BEEF-vdW gives LuSc3H4O4Se4 (Cm) (remark: doubtful: it includes the strain energy of another functional's geometry) an energy of mixing from LuHOSe and ScHOSe in the P21/m structure of 3.768 meV/atom.
LDA gives neutral antisite Co on the Sn sublattice (CoSn) in Zr₆CoSn₂ (P6̄2m) (27 atoms/cell) a density of states within about 0.4 eV of the Fermi level of 1.124 states/eV per atom.
PBEsol predicts that Ru replacing Sn (RuSn) in tin disulfide (SnS₂) (I4₁/amd) (site fraction 1/8) (remark: doubtful) has a substitution energy of 0.73 eV.
r2SCAN predicts that Au₅Sn (C2/m) has a density of 16.55 g/cm³, a mean distance to the nearest neighbour of 2.938 Å, a lattice constant a of 5.132 Å, a lattice constant b of 8.852 Å, a lattice constant c of 5.137 Å and a β of the conventional cell of 108.4 °. Experimentally, Au5Sn (ζ', hcp, R32) has a density of 17.08 g/cm³.
r2SCAN predicts that neutral antisite Rh on the Cu sublattice (RhCu) in Ti₂MnRh₂CuGa₂ (P4̄m2) (32 atoms/cell) has a density of states within about 0.4 eV of the Fermi level of 0.357 states/eV per atom.
PBEsol predicts that the LaScP (100) surface (I4/mmm) (thickness t = 6.3 Å) has a density of states within about 0.2 eV of the Fermi level of 1.198 states/eV per atom.
PBEsol gives Ta₂WGe₆ (C222) (remark: without LO-TO splitting) a top optical phonon of 259 cm⁻¹.
PBEsol predicts that Ge substituting for Sb in TiMn2Sb (Fm-3m) (1 in 8) has a lattice constant a of 5.973 Å, a mean distance from the doped site to its 8 nearest neighbours of 2.532 Å and a change in volume per atom of -1.112 %.
optB88-vdW gives Nb3GaC2 (P63/mmc) a density of states within about 0.4 eV of the Fermi level of 0.317 states/eV per atom.
PBEsol gives Ba₄CaTa₃O₁₂ (Im3̄m) a bulk modulus of 155 GPa.
PBEsol gives the ordered Ga₀.₆Al₀.₄P₀.₆Sb₀.₄ (100) surface (Imm2) (thickness t = 6.1 Å) an electron affinity of 4.99 eV.
MACE-MPA-0 (machine-learned potential) gives Ba₄Pt₄In₂SnPbGe₈ (I4mm) a shear modulus (Hill average) of 26.55 GPa, a Young's modulus (Hill average) of 69.87 GPa, a highest zone-centre vibration of the computed cell of 191.9 cm⁻¹, an energy of mixing from Ba2Pt2InSnGe4 and Ba2Pt2InPbGe4 in the P4mm structure of 0.046 meV/atom, a Poisson's ratio (Hill average) of 0.316 and a longitudinal speed of sound in a polycrystal of 3.418 km/s.
LDA predicts that a sheet of TiTe2 (P63mc) (3 layers) has a work function of 5.11 eV. Experiment gives TiTe2 (1T-CdI2 type, P-3m1) a work function of 5.5 eV ((001) face, very-low-energy electron diffraction).
r²SCAN+D3(BJ)-ATM predicts that the CsRhSe₂ (112̄0) surface (P3̄m1) (thickness t = 9.7 Å) has a surface energy of 0.60 J/m².
PBEsol gives Fe₅Sn (P3̄m1) a volume of 12.4 Å³ per atom.
MS-B86bl gives In₂AgAuAs₄ (P1̄) a volume of 22.2 Å³ per atom.